When graphite (C) in P63/mmc is calculated with r2SCAN+rVV10, the volume is 8.7 Å³/atom. In the lab, it shows a volume of 8.82 Å³/atom (diffraction).